Computed values

BiMn2SbO6 (space group Cm) | PBE | calculated bandgap 0.00 eV
LaLuO3 (space group P21/m), +2.4% biaxial strain in the (100) plane, other dimensions held | PBEsol | calculated bandgap 3.79 eV [experiment: LaLuO3 (Pnma): optical gap = 5.6 eV (at an unstated temperature, on a single crystal)]
ordered CdS0.5Se0.5 (space group Cm), ordered Cm structure with 50% unlike-atom pairs | PBE | calculated bandgap 0.74 eV
Ag2CO3 (space group C2/m) | PBEsol | calculated bandgap 0.24 eV [experiment: Ag2CO3 (monoclinic, P21/m): band gap = 2.5 eV]
PdCo (space group R-3m) | PBE (remark: not the ground state) | calculated bandgap 0.00 eV [experiment: Pd0.5Co0.5 (alloy): band gap = 0 eV (metallic, no gap)]
MoPF (space group P-6m2) | LDA (VWN) | calculated bandgap 0.00 eV
LiOs2CuO6 (space group R32) | r2SCAN | calculated bandgap 0.00 eV
Mo2TiN3 (space group P-3m1), at 1.5 GPa | SCAN | calculated bandgap 0.00 eV